First-principles data

With PBEsol, we obtain for SnSrLi2S4 [No. 121] (+2.4% [100] uniaxial strain) (remark: doubtful) an electron effective mass m* of 0.48 m0.
Experimentally, BiSBr (Pnma) has a smallest direct gap of 1.97 eV (nanostructure, diffuse reflectance). Calculations on demicheleite-(Br) (BiSBr) [Pnma] (+2% biaxial strain in the (010) plane) with HSE06@PBE yield a calculated direct gap E_g,dir of 2.839 eV.
With PBEsol, we obtain for ordered Ge0.25Si0.75 [No. 187] (+0.75% (11-20) biaxial strain) a lattice parameter along the a axis of 3.890 Å, a c-axis lattice parameter of 12.88 Å, a calculated density of 3.104 g/cc, an average nearest-neighbor distance of 2.376 Å, a shortest center-to-vertex distance in the Si coordination polyhedron of 2.371 Å and a distance from silicon to the furthest atom in its first coordination sphere of 2.432 Å.
Calculations on Bi2S3 [No. 166] (+1.5% (0001) biaxial strain) with r2SCAN+D4 yield an E(ε) − E(0) of 3.609 meV/atom and an average in-plane stress (tensile positive) of 1.499 GPa.
Experiment gives unstrained MnTe (hexagonal, P63/mmc) a density of 6 g/cm³ (298 K). With PBEsol, we obtain for MnTe [No. 225] (+1.5% (111) biaxial strain) (remark: not the ground state) a lattice parameter along the a axis of 5.621 Å, a calculated density of 6.832 g/cc, an average nearest-neighbor distance of 2.810 Å, a shortest center-to-vertex distance in the Te coordination polyhedron of 2.810 Å, a distance from tellurium to the furthest atom in its first coordination sphere of 2.810 Å and a (111) out-of-plane strain of -1.389 %.
Calculations on WTa7C6Si2 [No. 8] (+0.8% [001] uniaxial strain) with PBE yield a distance from silicon to the furthest atom in its first coordination sphere of 2.608 Å and an average transverse strain of -0.260 %.
Experiment gives BaTiO3 (tetragonal, P4mm) a band gap of 3.26 eV (298 K). Calculations on BaTiO3 [Amm2] with GW (G₀W₀@LDA) yield a calculated band gap of 3.63 eV.
With GFN1-xTB (tight binding), we obtain for In2Ga2AlP5 [Cm] (+2% biaxial strain in the (010) plane) a volume of 24.0 Å3/atom.
With PET-MAD-S 1.6 (machine-learned potential), we obtain for WTiN [No. 157] (remark: without LO-TO splitting) a top zone-centre optical mode of 638 1/cm.
Calculations on ordered ZrGe0.75Sn0.25 [No. 156] with PET-MAD-S 1.6 (machine-learned potential) yield a bulk modulus K of 96 GPa.
Calculations on ordered InGa0.5Al0.5O3 [No. 187] with PBEsol yield a formation energy per atom of -2.09 eV per atom.
With PBEsol+U, we obtain for a 2D sheet of CuCl2 (uniaxial strain of -3% in the sheet plane, transverse to the shortest primitive vector) (remark: doubtful: it relaxed to a cell whose proportions differ from the given one's by over 8%) a maximum site-projected spin moment of 0.562 μB, an E(ε) − E(0) of 1.708 meV/atom and an in-plane uniaxial stress (+ tensile, − compressive) of -0.465 N/m.
Measurements on Ni (Fm-3m) find a Debye temperature of 375 K (fcc). Calculations on Ni [No. 225] with r²SCAN yield a Debye temperature (elastic) of 515.1 K.
With PBE, we obtain for AgFeTb [No. 62] a lattice parameter along the a axis of 7.070 Å, a length of lattice vector b of 4.048 Å and a c-axis lattice parameter of 8.338 Å.
Calculations on Al3P2As [No. 156] (+2.25% (10-10) biaxial strain) with HSE06@PBE yield a calculated band gap of 1.78 eV.
With PBE, we obtain for OsK2H5Br [No. 107] (remark: not the ground state; doubtful: the gap is so narrow that the bands may be inverted) a hole effective mass (harmonic mean over directions) of 1.241 m0.
Calculations on rock-salt AlN (-0.8% (111) biaxial strain) with r²SCAN yield an E(ε) − E(0) of 2.733 meV/atom and an average in-plane stress (tensile positive) of -6.424 GPa.
Calculations on Cs2SiBrI5 [No. 107] with PBE yield a wavenumber of the lowest-lying optical phonon at the Brillouin zone centre (negative if imaginary) of 18.29 1/cm.
Calculations on HfZrSe4 [P-4m2] with SevenNet-0 (machine-learned potential) yield a formation energy per atom of -1.16 eV per atom.
With PBE, we obtain for HfMgZn4 [Pmma] (+1.5% biaxial strain in the (001) plane) a lattice parameter along the a axis of 5.337 Å, a length of lattice vector b of 5.263 Å, a c-axis lattice parameter of 7.223 Å, a calculated density of 7.600 g/cc, an average nearest-neighbor distance of 2.719 Å and a shortest center-to-vertex distance in the Hf coordination polyhedron of 2.936 Å.
With optB88-vdW, we obtain for TiSSe [No. 10] a formation energy per atom of -1.48 eV per atom.
Calculations on SnS2 [Fd-3m] with SevenNet-0 (machine-learned potential) yield a volume of 24.5 Å3/atom.
With PET-MAD-S 1.6 (machine-learned potential), we obtain for GaSnSbS4 [No. 119] (remark: without LO-TO splitting) a top zone-centre optical mode of 241 1/cm.
Calculations on AuBSe2 [No. 156] with rSCAN yield a DOS within ~0.2 eV of E_F of 0.263 states/eV per atom.
With PET-OMAD-S (machine-learned potential), we obtain for KCu4As2 [R-3m] a volume of 17.5 Å3/atom.
Calculations on NbGaCu4O8 [No. 119] with r²SCAN yield a maximum site-projected spin moment of 0.666 μB.
In experiments on FeSi (P213), the band gap is 0.06 eV (B20, approximate value). With GW (G₀W₀@PBE), we obtain for epsilon-FeSi (remark: doubtful: the step to a band edge, which was taken from another method's bands, may not hold here) a calculated band gap of 0.16 eV.
In experiments on GeO2 (hexagonal, quartz type, P3121) at ambient pressure, the band gap is 6.6 eV. With PBEsol0, we obtain for hexagonal GeO2 (external pressure of 5 GPa) a calculated band gap of 5.69 eV.
Calculations on NiFe3P [No. 221] with PBEsol (remark: doubtful) yield an electronic DOS g(E_F) of 1.200 states/eV per atom and a spin polarization ratio near the Fermi energy of -71.38 %.
With Stillinger-Weber (force field), we obtain for a 2D sheet of ordered W0.5Mo0.5Se2 (uniaxial ε = +0.8% along the shortest lattice translation) an E(ε) − E(0) of 0.687 meV/atom and an in-plane uniaxial stress (+ tensile, − compressive) of 0.895 N/m.
With PBEsol, we obtain for WIrO5 [No. 38] a formation energy per atom of -1.44 eV per atom.
With MACE-MPA-0 (machine-learned potential), we obtain for ordered PbHf0.5Ti0.5O3 [No. 99] a wavenumber of the lowest-lying optical phonon at the Brillouin zone centre (negative if imaginary) of -93.07 1/cm.